First-principles data

According to DFT-PBEsol, HgPt6Sn (R-3m, rhombohedral) has a mass per unit volume of 19.00 g cm⁻³, a mean nearest-neighbour distance of 2.708 Å, a lattice parameter a of 4.516 Å, a cell length c of 22.12 Å and an average distance from the Pt site to the atoms in its nearest-neighbour shell of 2.843 Å.

In experiments on C4FeSc3 (Immm), a = 3.369, b = 4.382, c = 12.096 Å (293 K, X-ray diffraction, on the paper's own axes). At the DFT-PBEsol level, C4FeSc3 (Immm, orthorhombic) shows a mass per unit volume of 4.595 g cm⁻³, a mean nearest-neighbour distance of 1.859 Å, a lattice parameter a of 3.362 Å, a length of lattice vector b of 4.299 Å, a cell length c of 11.94 Å and an average of the 4 shortest interatomic distances from the Fe site of 2.047 Å.

According to DFT-PBEsol, PtFe2 (P-3m1) has a mass per unit volume of 13.08 g cm⁻³, a mean nearest-neighbour distance of 2.586 Å, a lattice parameter a of 2.654 Å, a cell length c of 6.385 Å and an average of the 12 shortest interatomic distances from the Fe site of 2.630 Å.

At the DFT-PBE level, Al2O6SnSr (R3, rhombohedral) shows a mass per unit volume of 5.344 g cm⁻³, a mean nearest-neighbour distance of 1.977 Å, a lattice parameter a of 5.288 Å, a cell length c of 13.72 Å and an average of the 6 shortest interatomic distances from the Sr site of 2.530 Å.